DFT results

Ni<sub>3</sub>AlO<sub>3</sub>N (#221) by DFT (r2SCAN) → bulk modulus 230 GPa
SrIrTcO<sub>6</sub> (#163) by DFT (r2SCAN) → volume 13.9 Å³ per atom
zinc-blende CdS (#216) by DFT (r2SCAN) → volume 25.4 Å³ per atom [observed: volume = 24.81 Å³/atom (diffraction)]
Ba<sub>3</sub>NiO<sub>4</sub> (#139) by r²SCAN+U → formation energy -2.25 eV per atom
Cs<sub>3</sub>Sc<sub>2</sub>Br<sub>9</sub> (#160) by r²SCAN+rVV10 → net magnetic moment 0.00 μB per atom
CdIn2SeS3 (Imm2) by hybrid DFT (HSE06) → computed band gap 1.77 eV
PtBrCl (#2), compare: mixture by DFT (PBE) → volume in PBE 31.03 Å³ per atom, formation energy in PBE -0.319 eV per atom
MgZr<sub>6</sub>I<sub>12</sub> (#148) by r²SCAN+D3 → volume 33.0 Å³ per atom
MoMn<sub>2</sub>FeB<sub>4</sub> (#6) by DFT (r2SCAN) → formation energy -0.41 eV per atom
NaCo2O4 (C2/m, no. 12) by r²SCAN+U → largest atomic moment 1.04 μB, magnetisation 0.00 T, lead of parallel spins over the best other order -20 meV per magnetic atom [observed: Na0.5CoO2 (alloy, Pmmn): ordered moment = 0.34 μB (for Co, Co1 site (larger moment), low temperature, neutron diffraction)]
Sr<sub>4</sub>Bi<sub>2</sub>O (#139) by r²SCAN+rVV10 → volume 31.2 Å³ per atom
RbAg<sub>2</sub>NbSe<sub>4</sub> (#12) by DFT (r2SCAN) → net magnetic moment 0.00 μB per atom
CaCo<sub>4</sub>As<sub>3</sub> (#123) by DFT (r2SCAN) → density 6.96 g/cm³, cohesive energy 4.05 eV/atom, states at Fermi level 0.426 per eV per atom
Cs<sub>2</sub>AgBi (#63) by HSE06 with spin-orbit coupling → computed band gap 1.17 eV
BaRh<sub>2</sub>B<sub>2</sub>C (#139) by DFT (r2SCAN) → computed band gap 0.00 eV
Hf<sub>3</sub>Co<sub>7</sub>B<sub>2</sub> (#166) by DFT (PBE) → shear modulus 110.8 GPa, Young's modulus 284 GPa